Simulation summary

| Compound | Symmetry | System | Method | Calculated band-gap energy [eV] | expt. |
|---|---|---|---|---|---|
| orthorhombic CdSe3Zn2 | Cmc21 | - | evGW0 | 2.53 | - |
| monoclinic Pd3S4Se2 | P21/c | - | DFT-HSE06 | 1.47 | - |
| trigonal O8Pb2Si2Th | P3 | - | DFT-HSE06 | 4.02 | - |
| tetragonal Ga4LiNiRh | P4/mmm | - | DFT-r2SCAN | 0.00 | - |
| orthorhombic BLiO2 | Pna21 | start: r²SCAN | GW (G0W0@r2SCAN) | 11.59 | BLiO2 (P21/c): optical gap = 7.56 eV (vacuum-UV transmission cutoff) |
| cubic H6PtRb2 | Fm-3m | - | DFT-HSE06 | 5.05 | - |
| trigonal AuLu2O4Rb | P-3m1 | - | DFT-HSE06 | 3.62 | - |
| orthorhombic CsCuHfS3 | Cmcm | - | DFT-HSE06 | 1.67 | band gap = 1.7 eV (powder, diffuse reflectance) |
| Ruddlesden–Popper O7Ru2Sr3 | Ccce | - | DFT-r2SCAN | 0.00 | - |
| monoclinic BaS2Ti | P21/m | - | DFT-r2SCAN | 0.00 | - |
| orthorhombic CrMnRbSe2 | Cccm | - | DFT-HSE06 | 1.74 | - |
| MgBe4TeSe4 | P21 | - | HSEsol | 3.83 | - |
| cubic H6KPtTl | F-43m | - | evGW0 | 4.42 | - |
| ilmenite-type LiNbO3 | - | - | DFT-PBE | 3.96 | LiNbO3 (R3c): optical gap = 3.72 eV (single crystal, nominally pure, congruent composition (Li-deficient), optical transmission edge) |
| orthorhombic AuBrMo2S4 | Pmm2 | - | r2SCAN+rVV10 | 1.55 | - |
| monoclinic Mn2O4Sr | P21/m | - | r2SCAN+rVV10 | 1.88 | - |